First-principles data

1T-HfSe2 (P-3m1), sheet, 1 layer by r²SCAN+rVV10 => electron affinity (EA) 4.94 eV
Al3P2As (P3m1), (11-20) surface, 5.9 Å film by PBE+D3 => electron affinity (EA) 5.00 eV
AgTlTe (Pnma), (010) surface, 7.3 Å film by GGA-PBEsol => electron affinity (EA) 4.00 eV
Sn₃Se₂S₄ (P-1), two-dimensional structure, thickness of 2 layers by LDA => electron affinity (EA) 5.54 eV
Al₂CS(11-20) (P3m1), 6.9 Å thick film by HSE06@PBE => electron affinity (EA) 3.01 eV
TiO₂(001) (Pnma), 4.5 Å thick film by GGA-PBEsol => electron affinity (EA) 4.17 eV; vs measured: TiO2 (phase not stated): electron affinity = 4.2 eV (approximate, solar cell photoanode)
GaIn₃Se₄ (Pm), two-dimensional structure, thickness of 2 layers by HSE (remark: doubtful) => electron affinity (EA) 4.14 eV
Pt₄SSe₇ (Pm), two-dimensional structure, 1L by rev-vdW-DF2 (remark: doubtful) => electron affinity (EA) 4.68 eV
WMoS4, neutral W-on-Mo antisite in a sheet, 36-atom cell by GGA-PBE => electron affinity (EA) 4.14 eV
3C-SiC(110), 13.9 Å layer with hydrogen surface passivation by HSE06@PBE => electron affinity (EA) 3.03 eV
zinc blende ZnS(110) (F-43m), 3.9 Å thick film by GGA-PBE => electron affinity (EA) 3.31 eV; vs measured: electron affinity = 3.8 eV ((110) face, photoemission ionisation energy minus band gap)
zinc-blende CdS (F-43m), (110) surface, 8.3 Å film by LDA => electron affinity (EA) 4.66 eV; vs measured: CdS (P63mc): electron affinity = 4.5 eV (n-type)